Calculated properties

Crystal	Symmetry	System	Method	Result	lab value
Mo₄W	Fmmm, No. 69	-1% (001) biaxial strain	PBE	cell length a 3.135 Å; lattice parameter b 4.439 Å; c lattice constant 22.57 Å; mass density 12.00 g/cc; mean NN distance 2.717 Å; min. W–1NN distance 2.717 Å	-
Co3CuIn2	P-6m2	at 12 GPa	PBEsol	cell length a 4.203 Å; c lattice constant 5.027 Å; mass density 10.14 g/cc; mean NN distance 2.452 Å; average distance from the Co site to its first coordination shell 2.675 Å	-
Bi₃O₁₄V₅	Cm, No. 8	-	PBE+U	cell length a 9.221 Å; lattice parameter b 14.69 Å; c lattice constant 5.231 Å; β (conventional cell) 98.40 °	-
CaIPSr	Pmm2, No. 25	pressure: 1.5 GPa	PBEsol	cell length a 4.574 Å; lattice parameter b 4.651 Å; c lattice constant 7.328 Å; mass density 3.042 g/cc; mean NN distance 2.809 Å; min. I–1NN distance 3.132 Å	-
O₄SiSn	Cmmm, No. 65	+0.75% (010) biaxial strain	PBEsol	cell length a 6.323 Å; lattice parameter b 6.426 Å; c lattice constant 2.979 Å; mass density 5.785 g/cc; mean NN distance 1.851 Å; min. Sn–1NN distance 2.035 Å	-
MoNTa	P4/nmm, No. 129	-2.25% (110) biaxial strain	r²SCAN	cell length a 3.066 Å; c lattice constant 7.659 Å; mass density 13.43 g/cc; mean NN distance 2.154 Å; min. Ta–1NN distance 2.155 Å; maximum distance from Ta to its first-shell neighbors 2.231 Å	unstrained MoNTa (P4/nmm): a = 3.081, c = 7.8 Å (diffraction)
CGePbSn	P4̄m2, No. 115	-2.4% (001) biaxial strain	PBE	cell length a 3.928 Å; c lattice constant 12.30 Å; mass density 7.184 g/cc; mean NN distance 2.428 Å; min. Sn–1NN distance 2.281 Å; maximum distance from Sn to its first-shell neighbors 2.611 Å	-
Hf₂O₁₀Ti₃	R3̄m, No. 166	-	PBE	cell length a 3.518 Å; c lattice constant 42.00 Å; mass density 7.309 g/cc; mean NN distance 2.076 Å; min. Ti–1NN distance 2.002 Å; maximum distance from Ti to its first-shell neighbors 2.132 Å	-
HoFe6Al6	Immm	-	PBE	cell length a 4.983 Å; lattice parameter b 8.492 Å; c lattice constant 8.621 Å	-
As₂Ni₇P₂Sm₃	C2/m, No. 12	-	PBE	cell length a 14.99 Å; lattice parameter b 3.940 Å; c lattice constant 9.087 Å; β (conventional cell) 127.3 °	-
FeSTe	P2₁/c, No. 14	+2% uniaxial strain parallel to [010]	PBE	cell length a 5.880 Å; lattice parameter b 6.045 Å; c lattice constant 5.948 Å; mass density 6.796 g/cc; mean NN distance 2.387 Å; min. Te–1NN distance 2.473 Å	-
GeSSeSn	Pmc2₁, No. 26	+1% uniaxial strain parallel to [001]	rev-vdW-DF2	cell length a 3.954 Å; lattice parameter b 4.314 Å; c lattice constant 11.30 Å; mass density 5.207 g/cc; mean NN distance 2.533 Å; min. Sn–1NN distance 2.696 Å	-